DFT results

crystal	symmetry	case	theory	remark	result	measured
SrBaAgBi	F-43m, No. 216	fixed SrCaAgBi cell	HSE12s	doubtful: the gap is so narrow that the bands may be crossed or inverted	theoretical smallest direct gap 0.614 eV	-
ordered Mg0.4Hg0.2Zn0.4O	R3m, No. 160	at 6 GPa	DFT-HSE06	-	theoretical smallest direct gap 1.280 eV	-
Ba2In2O5	P21/c, No. 14	fixed Ba2Bi2O5 cell	DFT-r2SCAN	-	theoretical smallest direct gap 1.415 eV	Ba2In2O5 (Ima2): optical gap 2.94 eV (at an unstated temperature, by diffuse reflectance spectroscopy, on a polycrystal)
ZnIn2ZrN4	I-4	-	DFT-HSE06	-	theoretical smallest direct gap 2.851 eV	-
Sr2CdO2ClBr	I4mm, No. 107	fixed Sr2ZnO2ClBr cell	DD-PBE0	-	theoretical smallest direct gap 4.022 eV	-
polar orthorhombic ZrO2	-	-	ωB97X	-	theoretical smallest direct gap 10.90 eV	ZrO2 (monoclinic, P21/c): smallest direct gap 5.3 eV (electron energy loss spectroscopy)
BeCu2GeTe4	I-42m, No. 121	fixed BeCu2SiTe4 cell	DFT-HSE06	doubtful	theoretical smallest direct gap 0.433 eV	-
ordered Mg0.2Cd0.8Se0.2Te0.8	Imm2, No. 44	-	HISS	-	theoretical smallest direct gap 2.030 eV; hole mass (harmonic mean over directions) 0.310 m_e	-